Calculated properties

Measurements on Se (R-3) at ambient pressure find a volume of 27.51 Å³/atom (diffraction). We ran HSE06+D3 on rhombohedral Se (space group R-3) (at 1.5 GPa) and found that its cell volume per atom is 26 Å³ per atom.
When intermetallic LaPd$_{2}$Al$_{2}$ (space group P4/nmm) is calculated with PET-OMAD-S (machine-learned potential), the cell volume per atom is 19 Å³ per atom.
Experimentally, unstrained CsScH2P2O8 (P21/c) has a volume of 12.88 Å³/atom (295 K, diffraction). When CsScH2P2O8 (space group P2_1/c) (+1.5% uniaxial strain parallel to [100]) is calculated with r²SCAN, the cell volume per atom is 13 Å³ per atom.
We ran MACE-MPA-0 (machine-learned potential) on intermetallic Ti$_{2}$Co$_{3}$Al (space group P4/mmm) (biaxially strained by -0.75% in the (001) plane) and found that its cell volume per atom is 13 Å³ per atom.
In experiments on SnSe (Fm-3m), the volume is 27.27 Å³/atom (diffraction). We ran r²SCAN+rVV10 on rock-salt SnSe (space group Fm-3m) (started as rocksalt) and found that its cell volume per atom is 27 Å³ per atom.
When YSiGe (space group P6$_{3}$/mmc) is calculated with GGA-PBEsol, the cell volume per atom is 20 Å³ per atom.
When Sc$_{4}$NiZnAlGa (space group R3m) is calculated with PET-OMat-S (machine-learned potential), the cell volume per atom is 18 Å³ per atom.
We ran HSE03+SOC on PdO$_{2}$F (space group C222$_{1}$) and found that its cell volume per atom is 12 Å³ per atom.
When TaAsSe (space group Immm) is calculated with PET-MAD-S 1.6 (machine-learned potential), the cell volume per atom is 19 Å³ per atom.
When Ir2I5Br (space group Cm) is calculated with rVV10, the cell volume per atom is 33 Å³ per atom.
Measurements on C22H18B2 (P21/c) at ambient pressure find a volume of 9.31 Å³/atom (108 K, diffraction). We ran r²SCAN+D4 on C$_{22}$H$_{18}$B$_{2}$ (space group P2$_{1}$/c) (under 2 GPa pressure) and found that its cell volume per atom is 8 Å³ per atom.
We ran r²SCAN+D3(BJ) on C20H12As4S4 (space group C2/c) and found that its cell volume per atom is 14 Å³ per atom.
We ran HSE on BaSrMgS$_{2}$I$_{2}$ (space group Cmcm) and found that its cell volume per atom is 31 Å³ per atom.
When ordered Al$_{0.5}$In$_{2.5}$Zr$_{2}$ (space group P4/mmm) is calculated with PET-OMAD-S (machine-learned potential), the cell volume per atom is 21 Å³ per atom.
When CuPt2CoAl4 (space group Cmmm) is calculated with r²SCAN, the cell volume per atom is 13 Å³ per atom.
When MgVF6 (space group C2/m) (C2/m order with 100% unlike pairs) is calculated with HSE, the cell volume per atom is 14 Å³ per atom.
When intermetallic FeIr$_{7}$ (space group Fm$\bar{3}$m) is calculated with r²SCAN, the cell volume per atom is 14 Å³ per atom.
We ran LAK on MgBeSi$_{2}$As$_{4}$ (space group I$\bar{4}$) (biaxially strained by -2% in the (001) plane) and found that its cell volume per atom is 21 Å³ per atom.
When SnSb$_{2}$O$_{6}$ (space group C2/c) (biaxially strained by -2.4% in the (001) plane) is calculated with r²SCAN, the cell volume per atom is 12 Å³ per atom.
We ran LDA on Zr$_{3}$Se$_{2}$Te$_{4}$ (space group P$\bar{3}$m1) (biaxially strained by -1.5% in the (0001) plane) and found that its cell volume per atom is 26 Å³ per atom.
We ran HSE on LaBiO3 (space group C2/m) and found that its cell volume per atom is 18 Å³ per atom.
We ran B3LYP on GeBi$_{2}$S$_{2}$Te$_{2}$ (space group Pmm2) (under 1 GPa pressure) and found that its cell volume per atom is 32 Å³ per atom.
When the scandium lead tantalum oxide ScPb$_{2}$TaO$_{6}$ (space group P2$_{1}$/c) (under 6 GPa pressure) is calculated with r²SCAN, the cell volume per atom is 13 Å³ per atom.
In the lab, CdS (F-43m) at ambient pressure shows a volume of 24.81 Å³/atom (diffraction). When rock-salt CdS (space group Fm-3m) (at 2.5 GPa) is calculated with GGA-PBEsol, the cell volume per atom is 19 Å³ per atom.